| Compound | Symmetry | System | Method | Remark | Result | expt. |
|---|---|---|---|---|---|---|
| rhombohedral aluminum carbide | - | -2.4% biaxial strain in (0001), no Poisson relaxation | DFT (PBEsol) | - | strain energy per atom 19.93 meV per atom; avg. in-plane stress (+ = tension) -12.21 GPa | - |
| C54 TiSi2 | Fddd | -1.5% uniaxial strain along [010] | r2SCAN meta-GGA | - | atomic volume 13.8 A^3/atom | unstrained TiSi2 (Fddd): volume 14.14 Å³/atom (diffraction) |
| hcp magnesium | P6_3/mmc | +1.5% biaxial strain in (0001), no Poisson relaxation | DFT (PBE) | - | computed band gap 0.00 eV | unstrained Mg (P63/mmc): band gap 0 eV (a metal, no gap) |
| trigonal AlBPSb | P3m1 | under uniaxial strain of +0.8% in the [0001] direction | MACE-MPA-0 (machine-learned potential) | - | atomic volume 20.3 A^3/atom | - |
| β-MoB | Cmcm | - | DFT-LDA | - | atomic volume 10.0 A^3/atom | MoB (I41/amd): volume 10.23 Å³/atom (diffraction) |
| rhombohedral CaCdC2O6 | R-3 | - | DFT (PBEsol) | - | hole effective mass mh* harmonically averaged over directions 1.933 mₑ; GH 32.91 GPa; Hill-averaged Young's modulus 88.06 GPa; ω_max(Γ) of the simulation cell 1409 1/cm; ΔH_mix relative to CaCO3 (R-3c) and CdCO3 (R-3c) -0.675 meV per atom; VRH Poisson's ratio 0.338 | - |
| tetragonal Ti2HfC3 | I4/mmm | - | DFT (PBEsol) | - | enthalpy of formation -0.90 eV atom⁻¹ | - |
| tetragonal lanthanum dicarbide | - | under uniaxial strain of -1% in the [110] direction | DFT (PBEsol) | - | atomic volume 16.4 A^3/atom | unstrained LaC2 (I4/mmm): volume 16.95 Å³/atom (diffraction) |
| indium nitride | - | +2.4% equibiaxial strain in (0001) | PBE0 | doubtful: the step to a band edge, which was taken from another method's bands, may not hold here | computed minimum direct band gap 1.254 eV | unstrained InN (P63mc): band gap 0.7 eV (300 K, direct) |
| layered LiRhO2 | - | under uniaxial strain of -0.8% in the [11-20] direction | PET-OMat-S (machine-learned potential) | - | strain energy per atom 0.311 meV per atom; axial stress under uniaxial loading (tensile positive) -1.278 GPa | - |
| trigonal ordered Si0.5Ge0.5 | P-3m1 | under uniaxial strain of +2.4% in the [0001] direction | rSCAN | - | strain energy per atom 7.280 meV per atom; axial stress under uniaxial loading (tensile positive) 4.475 GPa | - |
| cubic ScAuGe | F-43m | - | HSE06 hybrid DFT | - | computed band gap 0.81 eV | - |
| Ga3PN2 | I-4m2 | - | DFT-LDA | doubtful | D(E) averaged from about 0.2 eV below to about 0.2 eV above EF 0.018 states/eV per atom | - |
| hexagonal NiCu3 | P-6m2 | - | PET-OMat-S (machine-learned potential) | - | enthalpy of formation 0.01 eV atom⁻¹ | - |
| body-centered cubic vanadium | - | - | DFT-LDA | - | D(E) averaged from about 0.2 eV below to about 0.2 eV above EF 1.696 states/eV per atom; mean Fermi velocity ⟨vF⟩ 4.208 10⁵ m/s | - |
| rhombohedral TiCrC2 | R-3m | - | DFT (PBEsol) | - | single-crystal elastic constant C13 178.4 GPa; single-crystal elastic constant C33 574.2 GPa; single-crystal elastic constant C44 233.6 GPa; VRH Poisson's ratio 0.222; longitudinal wave velocity of the polycrystalline aggregate 10.13 km s⁻¹; transverse sound velocity vt of the polycrystalline aggregate 6.057 km s⁻¹ | - |
| rhombohedral K4ZnAsP | R3m | - | PBE+D3 | doubtful | hole effective mass mh* harmonically averaged over directions 2.084 mₑ | - |
| hexagonal palladium(II) selenide | P6_3/mmc | - | DFT (PBEsol) | - | softest optical mode frequency at q = 0 (negative if unstable) 86.98 1/cm | - |
| tetragonal NbRu2Ir | P4/mmm | - | DFT (PBEsol) | - | incompressibility 314 GPa | - |
| GaBP2 | R3m | - | DFT (PBEsol) | - | single-crystal elastic constant C13 50.60 GPa; single-crystal elastic constant C33 282.3 GPa; single-crystal elastic constant C44 73.30 GPa; VRH Poisson's ratio 0.209; hardness (Vickers, empirical estimate) 12.17 GPa; longitudinal wave velocity of the polycrystalline aggregate 7.608 km s⁻¹ | - |
| hexagonal LiPd | P-6m2 | - | DFT (PBEsol) | - | atomic volume 13.5 A^3/atom | volume 13.70 Å³/atom (diffraction) |
| delafossite copper gallium oxide | - | P = 2.5 GPa | DFT (PBEsol) | - | ΔV/V0 -1.496 % | - |
| trigonal ordered Cd0.5Zn0.5S0.5Se0.5 | P3m1 | - | DFT (PBEsol) | - | single-crystal elastic constant C33 113.5 GPa; single-crystal elastic constant C44 17.72 GPa; VRH Poisson's ratio 0.348; longitudinal wave velocity of the polycrystalline aggregate 4.234 km s⁻¹; transverse sound velocity vt of the polycrystalline aggregate 2.046 km s⁻¹; Debye temperature from elastic wave velocities 238.9 K | - |
| hexagonal rhenium diboride | P6_3/mmc | under uniaxial strain of +1% in the [0001] direction | DFT (PBEsol) | - | intrinsic resistivity at 300 K 6.0 μΩ-cm | - |